Simulation summary

Formula & Space group & System & Functional & Remark & Result & observed \\
\hline
Mo$_{7}$Ag & P4/mmm, tetragonal & neutral interstitial B (B$_{\mathrm{i}}$), supercell size: 32 atoms, chemical potential limit: Ag-rich & GGA-PBEsol & - & formation energy E$_{f}$ 0.89 eV & - \\
rhombohedral LaFeO$_{3}$ & - & - & SCAN & - & average DOS within approximately ±0.4 eV of the Fermi level 0.220 states/eV per atom; spin polarisation near the Fermi level -30.43 %; maximum site-projected spin moment 4.109 Bohr magnetons & LaFeO3 (orthorhombic perovskite, Pnma): ordered moment = 4.6 μB (for Fe) \\
Cd$_{5}$STe$_{3}$Se & Pm, monoclinic & - & r²SCAN & - & cell volume per atom 31.9 Å³/atom & - \\
CaMnIrO$_{4}$ & P2/m, monoclinic & - & r²SCAN+SOC & - & magnetic moment 0.57 μB per atom & - \\
Co$_{2}$NiCu$_{2}$ & I4mm, tetragonal & - & EAM (force field) & - & cell volume per atom 11.3 Å³/atom & - \\
Ga$_{5}$Al$_{3}$P$_{5}$As$_{3}$ & Pm, monoclinic & neutral Ga-on-As antisite (Ga$_{\mathrm{As}}$) (site 1 of 3), 32-atom simulation cell & HSE & doubtful & total spin moment per cell 0.000 Bohr magnetons & - \\
MoW$_{3}$O$_{12}$ & Cm, monoclinic & - & r²SCAN+rVV10 & - & theoretical density 7.115 g/cm^3; mean nearest-neighbour (NN) spacing 1.785 Å; a 7.609 Å; unit-cell parameter b 7.472 Å; unit-cell parameter c 7.201 Å; β (conventional cell) 106.9 ° & - \\
Sr$_{2}$Pd$_{4}$SnSb$_{3}$ & P$\bar{4}$m2, tetragonal & neutral Sr interstitial (Sr$_{\mathrm{i}}$), 30-atom simulation cell & r²SCAN+SOC & - & average DOS within approximately ±0.4 eV of the Fermi level 0.429 states/eV per atom & - \\